1. triclinic Bi₄STe₅ (P1): MS-B86bl theoretical widest band gap in the vicinity of the Fermi level 0.519 eV, theoretical E_LUMO − E_HOMO 0.519 eV
2. tetragonal BaCu₂O₄ (I4₁/a): hybrid DFT (HSE06) theoretical widest band gap in the vicinity of the Fermi level 2.009 eV, theoretical E_LUMO − E_HOMO 2.009 eV
3. tetragonal Pb₂SSe (P4mm): hybrid DFT (HSE06) theoretical widest band gap in the vicinity of the Fermi level 0.822 eV, theoretical E_LUMO − E_HOMO 0.822 eV [experiment: PbS0.5Se0.5 (alloy, Fm-3m): band gap 0.33 eV (300 K)]
4. alpha-PbO2-type GeO2 (Pbcn), P substituting for Ge, 1 in 8: hybrid DFT (HSE06) theoretical widest band gap in the vicinity of the Fermi level 3.267 eV, theoretical E_LUMO − E_HOMO 0.000 eV [experiment: undoped GeO2 (rutile, P42/mnm): band gap 4.68 eV]